{"compound": "Cd₃Nb(H₂PO₃)₈·4H₂O", "space_group": "P1, triclinic", "method": "r2SCAN+rVV10", "G-modulus [GPa]": 17, "Young's modulus [GPa]": 44}
{"compound": "LaGdO₂ (lanthanum gadolinium oxide)", "space_group": "R-3m, rhombohedral", "method": "r2SCAN", "G-modulus [GPa]": 79, "Young's modulus [GPa]": 196}
{"compound": "ErPt5", "space_group": "P6/mmm", "method": "r2SCAN", "G-modulus [GPa]": 80, "Young's modulus [GPa]": 213}
{"compound": "Ti-Fe compound TiFe₅", "space_group": "F-43m, cubic", "method": "r2SCAN", "G-modulus [GPa]": 95, "Young's modulus [GPa]": 238}
{"compound": "BaTe2", "space_group": "I4/mcm", "method": "r2SCAN+rVV10", "G-modulus [GPa]": 18, "Young's modulus [GPa]": 46}
{"compound": "cubic strontium titanium trioxide", "space_group": "Pm-3m, cubic", "method": "r2SCAN", "G-modulus [GPa]": 122, "Young's modulus [GPa]": 302, "experiment": "shear modulus 116.8 GPa, Young's modulus 285 GPa"}
{"compound": "Ta₂Ge (tantalum germanide)", "space_group": "Pnma, orthorhombic", "method": "LDA", "G-modulus [GPa]": 109, "Young's modulus [GPa]": 282}
{"compound": "La₄As₃ (lanthanum arsenide)", "space_group": "I-43d, cubic", "method": "r2SCAN+rVV10", "G-modulus [GPa]": 34, "Young's modulus [GPa]": 88}